{"formula": "SrTlO6I", "sg": "P312", "case": "-2% uniaxial strain along [1-100]", "xc": "DD-r2SCANH", "computed band gap [eV]": 4.62}
{"formula": "RuOsNa2F12", "sg": "C2", "xc": "DFT-HSE06", "computed band gap [eV]": 2.65}
{"formula": "Ir2SrSi2", "sg": "I4/mmm", "xc": "TASK", "computed band gap [eV]": 0.00}
{"formula": "Ga5Pd4Co", "sg": "P4/mmm", "xc": "DFT-r2SCAN", "computed band gap [eV]": 0.00}
{"formula": "triclinic NbS3", "expt.": "band gap = 1.0 eV (photoconduction edge)", "xc": "r2SCAN+D3(BJ)", "computed band gap [eV]": 0.49}
{"formula": "SnNi2Sr2Si3", "sg": "Cm", "case": "under uniaxial strain of -0.75% in the [100] direction", "xc": "HISS", "computed band gap [eV]": 0.00}
{"formula": "NiYS3", "sg": "Pnma", "case": "-2% biaxial strain parallel to (001)", "xc": "PBEsol+DMFT", "computed band gap [eV]": 0.00}
{"formula": "AlGaIn4As6", "sg": "Cm", "case": "(001) plane strained biaxially by +1.6%, remaining dimensions unchanged", "xc": "DFT-r2SCAN", "computed band gap [eV]": 0.20}
{"formula": "SnPtSr", "sg": "P2_13", "xc": "DFT-HSE06", "computed band gap [eV]": 0.00}
{"formula": "double perovskite WMgBa2O6", "xc": "RS-DDH", "computed band gap [eV]": 4.78}
{"formula": "orthorhombic KCNS", "case": "ε = +3% along [100], all other strain components zero", "xc": "DFT (LDA)", "computed band gap [eV]": 3.87}
{"formula": "W4PtS10", "sg": "C2/m", "xc": "optB88-vdW", "computed band gap [eV]": 0.00}
{"formula": "Cu2CaSrAs2", "sg": "P-3m1", "case": "ε = +1.5% along [0001], all other strain components zero", "xc": "DFT-PBEsol", "computed band gap [eV]": 0.00}
{"formula": "Hg5MgS3Te3", "sg": "P3m1", "xc": "M08-SO", "computed band gap [eV]": 1.40}
{"formula": "Sb4S3", "sg": "R-3m", "xc": "MGGAC", "computed band gap [eV]": 0.00}
{"formula": "NiPdPtCo", "sg": "P2/m", "xc": "r2SCAN+rVV10", "computed band gap [eV]": 0.00}
{"formula": "GaBN2", "sg": "P3m1", "case": "-1% biaxial strain parallel to (0001)", "xc": "MVS", "computed band gap [eV]": 3.78}
{"formula": "LiRbGeF6", "sg": "P312", "xc": "DFT-HSE06", "computed band gap [eV]": 8.67}
{"formula": "Mo3Co4Sn2", "sg": "P-3m1", "xc": "SCAN+rVV10", "computed band gap [eV]": 0.00}
{"formula": "TaAsTe", "sg": "Immm", "xc": "DFT-HSE06", "computed band gap [eV]": 0.00}
{"formula": "CuTlTe2", "sg": "I-42d", "expt.": "CuTlTe2 (phase not stated): band gap = 0.9 eV", "xc": "DFT-PBEsol", "computed band gap [eV]": 0.00}
{"formula": "BeSe", "sg": "P-3m1", "case": "on the lattice of BeS", "expt.": "unstrained BeSe (F-43m): band gap = 4.2 eV", "xc": "LMBJ", "computed band gap [eV]": 3.18}
{"formula": "MgSiO3 post-perovskite", "sg": "Cmcm", "case": "-3% biaxial strain parallel to (001)", "expt.": "unstrained MgSiO3 (enstatite, Pbca): band gap = 8.8 eV (300 K, normal-incidence specular reflectance)", "xc": "DD-r2SCANH", "computed band gap [eV]": 9.61}
{"formula": "BiYK2S4", "sg": "P2/m", "xc": "DFT (LDA)", "computed band gap [eV]": 2.06}